{"compound": "wurtzite GaN", "space_group": "P63mc", "system": "+1% biaxial strain in the (11-20) plane", "method": "GFN1-xTB (tight binding)", "volume [Å³ per atom]": 13.1, "expt.": "unstrained GaN (P63mc): volume 11.52 Å³/atom (diffraction)"}
{"compound": "cubic germanium monosulfide", "space_group": "Fm3̄m, #225", "method": "MACE-MPA-0 (machine-learned potential)", "volume [Å³ per atom]": 20.3, "expt.": "GeS (Pnma): volume 20.48 Å³/atom (diffraction)"}
{"compound": "AgCo2Al3", "space_group": "P4/mmm", "method": "PET-OMAD-S (machine-learned potential)", "volume [Å³ per atom]": 12.8}
{"compound": "monoclinic Au2 Cs3 P2 Rb1", "space_group": "Pm, #6", "system": "+1.5% biaxial strain in the (001) plane", "method": "PBEsol", "volume [Å³ per atom]": 33.0}
{"compound": "hexagonal TiSe₂ (titanium diselenide)", "space_group": "P6₃mc, #186", "system": "+1.6% biaxial strain in the (0001) plane", "method": "rVV10", "volume [Å³ per atom]": 23.3, "expt.": "unstrained TiSe2 (P-3m1): volume 21.80 Å³/atom (diffraction)"}
{"compound": "monoclinic Au2 S1 Te2", "space_group": "C2/m, #12", "method": "HSE06", "volume [Å³ per atom]": 29.9}
{"compound": "tetragonal Co2 Pt1 Ti1", "space_group": "P4/mmm, #123", "system": "-0.75% biaxial strain in the (001) plane", "method": "EAM (force field)", "remark": "doubtful: it relaxed to a cell whose proportions differ from the given one's by over 8%", "volume [Å³ per atom]": 13.3}
{"compound": "monoclinic Ir1 V1", "space_group": "C2/m, #12", "method": "HSE12s", "volume [Å³ per atom]": 13.3, "expt.": "Ir1 V1 (P4/mmm): volume 13.79 Å³/atom (diffraction)"}
{"compound": "cubic Al1 Ba2 O6 V1", "space_group": "Fm3̄m, #225", "method": "N12", "volume [Å³ per atom]": 11.6}
{"compound": "monoclinic Br1 C2 N2 Rb1", "space_group": "C2/m, #12", "method": "WC", "volume [Å³ per atom]": 29.3}
{"compound": "tetragonal Mg4 Pd1 Sn1", "space_group": "I422, #97", "method": "r2SCAN", "volume [Å³ per atom]": 21.1}
{"compound": "tetragonal Nb1 Rh1", "space_group": "P4/mmm, #123", "system": "+0.8% biaxial strain in the (100) plane", "method": "SCAN", "volume [Å³ per atom]": 15.6, "expt.": "unstrained Nb1 Rh1 (P4/mmm): volume 15.38 Å³/atom (diffraction)"}
{"compound": "hexagonal Al1 As1 H1 Na1", "space_group": "P6₃mc, #186", "method": "rSCAN", "volume [Å³ per atom]": 18.6}
{"compound": "tetragonal Y3 Zn1", "space_group": "P4/mmm, #123", "method": "MACE-MPA-0 (machine-learned potential)", "volume [Å³ per atom]": 27.8}
{"compound": "hexagonal ordered GaTe₀.₅S₀.₅", "space_group": "P6₃mc, #186", "system": "at 3 GPa", "method": "LDA", "volume [Å³ per atom]": 23.0}
{"compound": "tetragonal Nb1 Ni1 Ru2", "space_group": "P4/mmm, #123", "method": "AM05", "volume [Å³ per atom]": 13.5}
{"compound": "monoclinic ordered Ta₀.₅Nb₀.₅W", "space_group": "C2/m, #12", "method": "r2SCAN+rVV10+SOC", "volume [Å³ per atom]": 16.6}
{"compound": "monoclinic Al2 Cu1 Pd1 Sc2", "space_group": "C2/m, #12", "method": "SevenNet-0 (machine-learned potential)", "volume [Å³ per atom]": 16.9}
{"compound": "rhombohedral Gd3 Mg1 O1", "space_group": "R3̄m, #166", "method": "r2SCAN", "volume [Å³ per atom]": 23.3}
{"compound": "triclinic Ag2 Br2 Hg1 I2", "space_group": "P1, #1", "system": "+0.75% biaxial strain in the (010) plane", "method": "PBEsol", "volume [Å³ per atom]": 33.5}
{"compound": "trigonal Al3 In1 P2 Sb2", "space_group": "P3m1, #156", "system": "+1% uniaxial strain along [1-100]", "method": "HSE06", "volume [Å³ per atom]": 26.2}
{"compound": "Y6PO12", "space_group": "R-3", "method": "LDA", "volume [Å³ per atom]": 12.2}
{"compound": "Sr3SeTe2", "space_group": "P-3m1", "method": "PBEsol", "volume [Å³ per atom]": 33.8}
{"compound": "rhombohedral Al2 Ga2 Sr1 Zn2", "space_group": "R3̄m, #166", "method": "r2SCAN", "volume [Å³ per atom]": 19.7}